Computed values

## NbO (niobium monoxide) [#221], uniaxial strain ε = -1% along [111]
WC results
volume per atom: 12.3 Å^3/atom
observed: unstrained NbO (Pm-3m): volume = 12.44 Å³/atom (diffraction)